Computed values

## moncheite (platinum ditelluride)
hybrid DFT (HSE06) results
theoretical bandgap energy: 0.00 eV
lab value: PtTe2 (layered 1T, P-3m1): band gap = 0.5 eV (monolayer, scanning tunneling spectroscopy)

## LiN₂Nb (space group R-3m, no. 166)
TM results
theoretical min. direct gap: 1.385 eV

## 1T-palladium diselenide, +2% uniaxial deformation along [1-100], cell otherwise fixed
DFT (LDA) results
density of electronic states g(E) within roughly 0.2 eV on either side of the Fermi level: 0.400 states/eV per atom
mean Fermi velocity ⟨v_F⟩: 5.739 10⁵ m/s
total energy per atom referenced to zero strain: 3.501 meV atom⁻¹
tension-positive uniaxial stress: 3.034 GPa

## silicon pyrophosphate (space group P6₃/m, no. 176)
DFT (r2SCAN) results
mean atomic volume: 11.6 Å3/atom
lab value: SiP2O7 (P21/c): volume = 11.01 Å³/atom (diffraction)

## CoAu3 (space group I4/mmm)
EAM (force field) results
remark: not the ground state
lowest Γ-point phonon frequency excluding acoustic modes (imaginary reported as negative): 84.85 cm^-1

## Co₂Mg₃Sc₂ (space group C2/m, no. 12), uniaxially strained by -1.6% along [001]
OFR2 results
theoretical bandgap energy: 0.00 eV

## RuGa2 (space group Fddd)
hybrid DFT (HSE06) results
theoretical min. direct gap: 1.530 eV

## Ge5S2Se8 (space group C2/m)
rev-vdW-DF2 results
ΔH_f: -0.16 eV atom⁻¹

## IrTi₃ (space group Immm, no. 71)
SevenNet-0 (machine-learned potential) results
Debye temperature from elastic wave velocities: 262.3 K
lab value: IrTi3 (Pm-3n): Debye temperature = 239 K (polycrystal, calorimetric, T³ term of the low-temperature heat capacity)

## BaRhSO6 (space group P312)
MACE-MPA-0 (machine-learned potential) results
mean atomic volume: 13.9 Å3/atom

## CdMg₂Se₃ (space group C2/m, no. 12)
PET-MAD-S 1.6 (machine-learned potential) results
mean atomic volume: 21.4 Å3/atom

## Ti2Au2C (space group R-3m)
MACE-MPA-0 (machine-learned potential) results
bulk modulus B: 121 GPa